| Compound | Space group | System | Theory | Volume [Å^3/atom] | observed |
|---|---|---|---|---|---|
| CoMo2Ta3 | No. 123 | - | mBEEF | 15 | - |
| W2Mg3N6 | No. 139 | - | DFT (r2SCAN) | 12 | - |
| InAuTe2 | No. 1 | - | rVV10 | 32 | - |
| linzhiite (iron disilicide) | - | biaxially strained by -0.8% in the (001) plane | SG4 | 12 | unstrained FeSi2 (P4/mmm): volume 12.47 Å³/atom (diffraction) |
| Si2GeSn | No. 42 | ε_[001] = +0.5%, uniaxial | DFT (r2SCAN) | 25 | - |
| indium nitride (InN) | No. 194 | - | HSE12 | 13 | InN (P63mc): volume 15.39 Å³/atom (diffraction) |
| IrV5 | No. 65 | - | SevenNet-0 (machine-learned potential) | 14 | - |
| manganese metasilicate (MnSiO3) | No. 148 | biaxially strained by -0.8% in the (0001) plane | DFT (r2SCAN) | 9 | unstrained MnSiO3 (P-1): volume 11.60 Å³/atom (diffraction) |
| BaHfN2 | P4/nmm | - | DFT (PBEsol) | 18 | - |
| CuO | P42/mmc | - | DFT-LDA | 10 | CuO (C2/c): volume 10.13 Å³/atom (diffraction) |
| Pd2CoFeP2 | No. 115 | - | r²SCAN-L | 13 | - |
| Sn4STe3 | No. 12 | - | DFT (PBEsol) | 29 | - |
| PbSi3CGe3 | No. 25 | biaxially strained by +3.6% in the (100) plane | GFN1-xTB (tight binding) | 22 | - |
| AgK2SbO4 | No. 82 | - | DFT (PBEsol) | 18 | - |
| Heusler AlCo2Ti | No. 225 | biaxially strained by +2.4% in the (001) plane | DFT (PBEsol) | 12 | - |
| Al4Mo2Sc | No. 139 | - | MS2 | 16 | - |